Simulation summary

crystal & symmetry & system & method & remark & computed smallest direct gap [eV] & expt. \\
\hline
TlAsSe3 & P21 & (100) surface, 14.3 Å film & DFT-HSE06 & - & 1.525 & - \\
Ca2MgO3 & P-3m1 & (11-20) surface, 4.9 Å film & r2SCAN+D3(BJ) & - & 2.123 & - \\
Li$_{3}$SbO$_{4}$ & P2/c & (0 1 0) face, thickness t = 12.2 Å & DFT-PBEsol & - & 1.925 & - \\
CuP$_{2}$BiSe$_{6}$ & R-3 & freestanding sheet, 1-layer-thick film & vdW-DF-cx & - & 1.652 & bulk CuP2BiSe6 (P-31c): band gap = 1.2 eV (powder, 295 K, diffuse reflectance) \\
Cs$_{2}$YbCl$_{4}$ & I4/mmm & - & DFT-HSE06 & doubtful & 2.772 & - \\
InAlTe$_{3}$ & P2$_{1}$/c & (0 1 0) face, thickness t = 16.2 Å & TASK & doubtful: the cells may differ in a second way, such as a distortion that only some of them made, so their differences needn't come from the stated change & 1.585 & - \\
Sr3In2As4 & C2/m & (110) surface, 12.1 Å film & GW (G0W0@r2SCAN) & - & 1.829 & - \\
P$_{4}$N$_{6}$O & Pnnm & (0 1 0) face, thickness t = 10.3 Å & DFT-HSE06 & - & 4.028 & - \\
Rb$_{2}$NiH$_{4}$ & I4/mmm & - & DFT-HSE06 & - & 3.039 & - \\
NaO & Immm & (010) surface, 19.4 Å film & HISS & - & 3.849 & - \\
Gd2S3-type Y$_{2}$O$_{3}$ & Pnma & (0 0 1) face, thickness t = 19.2 Å & HSEsol & - & 3.782 & bulk Y2O3 (bixbyite, Ia-3): band gap = 5.5 eV \\
chalcopyrite AgGaS$_{2}$ & - & - & DFT (LDA) & - & 0.846 & band gap = 2.6 eV (chalcopyrite, direct, approximate) \\
NaHF$_{2}$ & Pnnm & (0 0 1) face, thickness t = 6.9 Å & BLYP & - & 6.651 & - \\
Rb$_{2}$PdF$_{3}$Cl & Amm2 & (1 1 0) face, thickness t = 5.3 Å & DFT-HSE06 & - & 3.648 & - \\
scheelite SrWO$_{4}$ & I4$_{1}$/a & (1 0 1) face, thickness t = 4.9 Å & DFT-r2SCAN & - & 5.601 & - \\
RbLiCl$_{2}$ & Cmcm & (1 0 0) face, thickness t = 10.2 Å & DFT-HSE06 & - & 5.858 & - \\
HfO2 & Pca21 & (110) surface, 3.6 Å film & HLE16 & - & 4.500 & bulk HfO2 (monoclinic, P21/c): smallest direct gap = 5.61 eV (powder, 300 K, diffuse reflectance) \\
KScO2 & P63/mmc & (11-20) surface, 8.0 Å film & HSE12 & - & 3.695 & - \\
CaZnP & C2/m & (001) surface, 12.5 Å film & DFT-HSE06 & - & 1.560 & - \\
ScSeS & P-1 & (1 0 0) face, thickness t = 11.2 Å & DFT-r2SCAN & doubtful: the k-mesh, or the interpolation on it, may be too coarse & 0.640 & - \\
Ca3InN3 & P63/m & (0001) surface, 5.0 Å film & DFT-PBEsol & - & 1.124 & - \\
AlB$_{2}$As$_{3}$ & I-4m2 & - & HSE12s & - & 1.399 & - \\
RbY$_{2}$TlS$_{4}$ & P-6m2 & - & GAM & - & 2.987 & - \\
Hf$_{2}$TiS$_{2}$Se$_{4}$ & C2/m & freestanding sheet, 1-layer-thick film & HSE06+D3 & - & 1.002 & - \\